Hf2Ta2CN3 (space group Pmmm) by GGA-PBEsol → V/N 11 Å³/atom
LiI (space group P-3m1) by rVV10 (remark: without LO-TO splitting) → highest-frequency Γ mode without LO–TO splitting 290 cm⁻¹; vs lab value: LiI (Fm-3m): highest zone-centre phonon 144 cm⁻¹ (film, far-infrared transmission)
V5Pt intermetallic (space group Cmmm), with the lattice vectors of Ta5Pt by rev-vdW-DF2 → density of states N(E) averaged over approximately E_F ± 0.2 eV 1.379 states/eV per atom, largest local magnetic moment (spin contribution) 0.000 Bohr magnetons
cadmium indium gallium oxide (Cd2InGa3O8) (space group R-3m) by r2SCAN+D4 → calculated band gap 2.0 eV
ZnCuTeF (space group P4/nmm) by GGA-PBEsol → density of states N(E) averaged over approximately E_F ± 0.2 eV 0.303 states/eV per atom, elastic constant C11 97.83 GPa, elastic constant C12 69.91 GPa, elastic constant C13 48.81 GPa, elastic constant C33 96.47 GPa, elastic constant C44 -7.54 GPa
cuprous oxide (space group P43212) by HSEsol → calculated band gap 1.1 eV; vs lab value: Cu2O (phase not stated): band gap 2.17 eV (2 K, direct, dipole-forbidden; yellow exciton series limit, exciton absorption spectrum)
CaIr2SiPb (space group I4mm) by PET-OMAD-S (machine-learned potential) → enthalpy of formation -0.5 eV atom⁻¹
Ti2RuPtGa2 intermetallic (space group P-6m2) by SevenNet-l3i5 (machine-learned potential) → elastic constant C11 190.4 GPa, elastic constant C12 207.8 GPa, elastic constant C13 109.8 GPa, elastic constant C33 215.6 GPa, elastic constant C44 -4.35 GPa
zinc gallium selenide (Zn3Ga2Se6) (space group R3), uniaxial strain ε = +1% along [0001] by GGA-PBEsol (remark: doubtful) → static ε_r 11
Co4Si3Ge5 (space group P-43m) by HSE06 → density of states N(E) averaged over approximately E_F ± 0.4 eV 0.289 states/eV per atom
CuSbN2 (space group I-42d) by GAM → bulk elastic modulus 103 GPa
CaGa3Al intermetallic (space group I4mm) by LDA → density of states N(E) averaged over approximately E_F ± 0.2 eV 0.195 states/eV per atom
scandium gold nickel boride (ScAu2NiB) (space group P4/mmm) by GGA-PBEsol → V/N 15 Å³/atom
chalcopyrite zinc silicon nitride, +1.2% (001) biaxial strain by BEEF-vdW → energy relative to the unstrained structure 2.400 meV/atom, ⟨σ_∥⟩ (tension positive) 3.070 GPa
YAgSe2 (space group P3m1) by SCAN → V/N 26 Å³/atom
magnesium indium selenide (space group I-42m), +1.6% (110) biaxial strain by HSE06 → calculated band gap 1.9 eV
TaTiCrRu intermetallic (space group P4mm) by BEEF-vdW → magnetic moment 0.1 μ_B/atom
ZrSnO4 (space group Cmmm) by GGA-PBEsol → V/N 13 Å³/atom
HgIn4P4Se (space group R3m) by r²SCAN → enthalpy of formation -0.4 eV atom⁻¹
lanthanum nickel arsenide (LaNi2As2) (space group I4/mmm), +1.5% equibiaxial strain in (001), other strain components zero by GGA-PBEsol → density of states N(E) averaged over approximately E_F ± 0.2 eV 0.443 states/eV per atom, energy relative to the unstrained structure 6.412 meV/atom, ⟨σ_∥⟩ (tension positive) 3.884 GPa
MgH2CdO2Cl2 (space group P3m1) by revM06 → calculated band gap 6.2 eV
In3Zn2Sn intermetallic (space group P4/mmm) by GGA-PBEsol → lowest zone-center optical phonon frequency (negative if imaginary) 19.17 cm⁻¹
Ti6CdCu2 intermetallic (space group Fmmm) by LDA (VWN) (remark: doubtful: it includes the strain energy of another functional's geometry) → mixing energy relative to Ti2Cd and Ti2Cu in the I4/mmm structure 53.85 meV/atom
KZrSbO5 (space group C2/c) by r²SCAN (remark: without LO-TO splitting) → highest-frequency Γ mode without LO–TO splitting 854 cm⁻¹